Task: estimate the PBEsol result for monoclinic ordered NiGe<sub>0.5</sub>Si<sub>0.5</sub>(100) (P2<sub>1</sub>) (13.7 Å thick film).
Answer: mean distance to the nearest neighbour 2.339 Å, distance between the film's outermost nuclei 12.60 Å and shortest distance between two atoms 2.241 Å

Q: What does PBEsol give for trigonal NiCrTe<sub>2</sub> (P-3m1) (remark: doubtful: it includes the strain energy of another functional's geometry)?
A: The energy of formation is -0.1 eV/atom.

Task: estimate the SCAN result for a freestanding sheet of alpha-germanium monoselenide (Pnma) (3L).
Answer: calculated smallest direct gap 1.082 eV
In the lab, GeSe (Pnma) shows a smallest direct gap of 1.52 eV (nanostructure, 4 layers, diffuse reflectance).

Task: estimate the PBE result for Y2ScAlN4 (Cm).
Answer: volume 12 Å³/atom

Task: estimate the rev-vdW-DF2 result for a freestanding sheet of PbO-type iron monotelluride (1L).
Answer: net moment 0.9 μB/atom

Q: What does PBE give for rock-salt scandium monophosphide?
A: The volume is 19 Å³/atom.
Experimentally, it has a volume of 18.74 Å³/atom (diffraction).

Q: What does PBE give for α-cristobalite silicon dioxide(001) (P4<sub>3</sub>2<sub>1</sub>2) (7.1 Å thick film)?
A: The surface energy is 1.9 J/m2.
In the lab, SiO2 (phase not stated) shows a mean surface energy of 0.287 J/m² (surface free energy in vacuo).

Task: estimate the PBE result for cubic ordered Mg<sub>0.75</sub>Zn<sub>0.25</sub>O (Pm-3m).
Answer: density 4.296 g/cm³, mean distance to the nearest neighbour 2.138 Å, lattice constant a 4.276 Å, mean distance from Mg to its 6 nearest neighbours 2.138 Å and mean distance from Zn to its 6 nearest neighbours 2.138 Å

Q: What does SevenNet-l3i5 (machine-learned potential) give for Ga replacing Ge in hexagonal GeHfO<sub>4</sub> (P6<sub>3</sub>mc) (1/6 substitution)?
A: The substitution energy is 1.3 eV.

Q: What does PBE+U give for orthorhombic NbV<sub>2</sub>TiO<sub>8</sub> (Pmmm)?
A: The net moment is 0.2 μB/atom.

Task: estimate the LDA result for L12 GaFe<sub>3</sub>(111) (4.2 Å thick film) (remark: doubtful).
Answer: work function 5.2 eV

Task: estimate the LDA result for monoclinic Sn<sub>2</sub>AuPt<sub>3</sub>La<sub>2</sub>Si<sub>2</sub> (C2).
Answer: density of states within about 0.4 eV of the Fermi level 0.467 states/eV per atom

Q: What does PBE give for FeB-type hafnium monosilicide(100) (10.3 Å thick film)?
A: The density of states within about 0.2 eV of the Fermi level is 0.511 states/eV per atom.

Q: What does PBE give for orthorhombic Mg<sub>3</sub>NP(100) (Pnma) (5.9 Å thick film)?
A: The surface energy is 0.9 J/m2.

Q: What does vdW-DF-cx give for a freestanding sheet of monoclinic Sn<sub>2</sub>HfS<sub>5</sub>Se (Cm) (1L) (remark: doubtful: it includes the strain energy of another functional's geometry)?
A: The energy of formation is -0.8 eV/atom.

Q: What does PBE give for orthorhombic GeSi<sub>5</sub> (Imm2)?
A: The lattice constant a is 3.897 Å, the lattice constant b is 11.69 Å, the lattice constant c is 5.509 Å, the density is 2.821 g/cm³, the mean distance to the nearest neighbour is 2.374 Å and the mean distance from Ge to its 4 nearest neighbours is 2.417 Å.

Task: estimate the PBE result for monoclinic ordered TaW<sub>0.5</sub>Mo<sub>0.5</sub>P<sub>2</sub> (Cm).
Answer: density of states within about 0.4 eV of the Fermi level 0.407 states/eV per atom

Task: estimate the PBE result for rhombohedral Al<sub>3</sub>Ga<sub>4</sub>P<sub>7</sub> (R3m).
Answer: lattice constant a 3.893 Å and lattice constant c 66.73 Å

Task: estimate the PBE+D3(BJ) result for a freestanding sheet of monoclinic SnTiS<sub>4</sub> (P2/m) (2L).
Answer: cleavage energy 0.4 J/m2

Q: What does rev-vdW-DF2 give for a freestanding sheet of monoclinic NiP<sub>2</sub>SnSe<sub>6</sub> (C2) (2L)?
A: The work function is 5.1 eV.

Q: What does PBE0@PBE give for the (100) surface of Ga3PAs2 (Imm2) (8.0 Å film)?
A: The calculated band gap is 2.5 eV.

Task: estimate the SevenNet-0 (machine-learned potential) result for SnHfO3 (R-3) (remark: doubtful: it includes the strain energy of another functional's geometry).
Answer: energy of formation -2.6 eV/atom

Q: What does PBEsol give for monoclinic ordered Sb<sub>2</sub>Se<sub>0.5</sub>Te<sub>2.5</sub> (C2/m)?
A: The bulk modulus is 37 GPa.

Q: What does PBE0 give for rhombohedral ordered Ge<sub>1.5</sub>Si<sub>1.5</sub>N<sub>4</sub> (R3)?
A: The calculated widest gap near the Fermi level is 5.434 eV and the calculated gap between filled and empty levels is 5.434 eV.

Task: estimate the PBE result for a film, in (311) orientation, of gold (t ≈ 9 Å, outermost Au atoms replaced with Pt).
Answer: work function 5.4 eV

Task: estimate the PBEsol result for the neutral Ge vacancy in rhombohedral ordered Sn<sub>0.5</sub>Ge<sub>1.5</sub>SiN<sub>4</sub> (R3m) (supercell size: 28 atoms).
Answer: calculated widest gap near the Fermi level 0.980 eV and calculated gap between filled and empty levels 0.000 eV

Task: estimate the EAM (force field) result for triclinic Ag<sub>2</sub>Au<sub>3</sub>Pt<sub>5</sub> (P1).
Answer: shear modulus (Hill average) 43.16 GPa, Young's modulus (Hill average) 121.0 GPa, highest zone-centre vibration of the computed cell 195.1 cm⁻¹ and energy of mixing from Au4Ag and Pt4Ag in the C2/m structure 141.5 meV/atom

Task: estimate the PBEsol result for antifluorite dimagnesium plumbide(111) (8.0 Å thick film).
Answer: electron affinity 3.3 eV

Q: What does PBEsol give for the (100) surface of FeCoB2 (I-4m2) (4.4 Å film)?
A: The density of states within about 0.2 eV of the Fermi level is 0.697 states/eV per atom, the spin polarisation near the Fermi level is -37.50 % and the largest spin moment on one atom is 1.928 μB.

Q: What does r²SCAN give for cubic PtNa<sub>2</sub>H<sub>6</sub>(110) (Fm-3m) (10.2 Å thick film)?
A: The ionization energy is 6.5 eV.

Q: What does WC give for TaNbAl6 (C2/m)?
A: The density of states within about 0.4 eV of the Fermi level is 0.167 states/eV per atom.

Task: estimate the PBEsol result for hexagonal close-packed ruthenium metal(0001) (4.3 Å thick film).
Answer: mean distance to the nearest neighbour 2.508 Å, distance between the film's outermost nuclei 1.970 Å and shortest distance between two atoms 2.508 Å